DFT results

r2SCAN gives rhombohedral CaY2C in R-3m a net magnetic moment of 0.00 μB per atom. r2SCAN predicts that triclinic Pb2PtSe2 in P1 has a net magnetic moment of 0.00 μB per atom. r2SCAN gives orthorhombic YCo4Al in Cccm a net magnetic moment of 1.05 μB per atom. Experiment gives YCo4Al (alloy, P6/mmm) a saturation moment per atom of 0.7 μB (4 K, magnetisation to 9 T). HSE06 gives Mg6Se5S in C2/m a net magnetic moment of 0.00 μB per atom. r2SCAN gives hexagonal Hf3Zr4TaC4N4 in P63/mmc a net magnetic moment of 0.00 μB per atom. PBEsol gives orthorhombic Mg2Zr3N5 in Immm a net magnetic moment of 0.00 μB per atom. r²SCAN+rVV10 predicts that Mg9Zn2As4Te5 in I-4m2 has a net magnetic moment of 0.00 μB per atom. r2SCAN gives trigonal K2BaGe4B14N14 in P3 a net magnetic moment of 0.00 μB per atom. r²SCAN+U+rVV10 gives β-FeMoO4 a net magnetic moment of 0.00 μB per atom. r2SCAN predicts that tetragonal Ni10Zn8PbBi2 in I4/mmm has a net magnetic moment of 0.00 μB per atom. r2SCAN gives hexagonal Ni2Rh2As5 in P-6m2 a net magnetic moment of 0.00 μB per atom. r2SCAN predicts that hexagonal ScHfMo3C5 in P63mc has a net magnetic moment of 0.00 μB per atom. SCAN predicts that monoclinic OsSi2P4 in Pc has a net magnetic moment of 0.00 μB per atom. r2SCAN predicts that rhombohedral Ti3Co4Cu in R-3m has a net magnetic moment of 0.00 μB per atom. r2SCAN gives Be4PaN4 in P4/nbm (remark: the magnetic order is undecided) a net magnetic moment of 0.11 μB per atom. r2SCAN gives Zr3Cd2B4 in P-3m1 a net magnetic moment of 0.00 μB per atom. PBEsol gives tetragonal BiVO4 in I41/acd a net magnetic moment of 0.00 μB per atom. r2SCAN predicts that Fe3Co7 in Cmmm has a net magnetic moment of 2.20 μB per atom. r²SCAN+rVV10 predicts that trigonal Pd2Pt4Te11 in P-3m1 has a net magnetic moment of 0.00 μB per atom. r2SCAN gives rhombohedral Zr3Ni6Al2 in R-3m a net magnetic moment of 0.00 μB per atom. r2SCAN predicts that tetragonal Sc3CoGa2 in P4/mmm has a net magnetic moment of 0.00 μB per atom. r2SCAN gives monoclinic Cs3Ti5O11 in P21/m (remark: the magnetic order is undecided) a net magnetic moment of 0.02 μB per atom. r2SCAN predicts that tetragonal LuHfN2 in I41/amd has a net magnetic moment of 0.00 μB per atom. HSE06 gives triclinic Bi3Sb3F22 in P1 a net magnetic moment of 0.00 μB per atom. r2SCAN gives rhombohedral NaBa7Bi3Se3 in R3 a net magnetic moment of 0.00 μB per atom. r²SCAN+rVV10 predicts that Tl8Al4Si2Te3Se11 in P1 has a net magnetic moment of 0.00 μB per atom. r2SCAN predicts that trigonal SiCH2 in P3m1 has a net magnetic moment of 0.00 μB per atom. r2SCAN gives monoclinic MnAlSi in C2/c a net magnetic moment of 0.00 μB per atom. r2SCAN gives tetragonal Mn4CoCSb4 in I4/m a net magnetic moment of 1.46 μB per atom. r²SCAN+rVV10 predicts that BaSi2 in P6/mmm has a net magnetic moment of 0.00 μB per atom. r2SCAN predicts that cubic Ti13Rh4Pt15N6 in Pm-3m (remark: the magnetic order is undecided) has a net magnetic moment of 0.02 μB per atom. r²SCAN+rVV10 predicts that rhombohedral GaThTe3 in R-3 has a net magnetic moment of 0.00 μB per atom.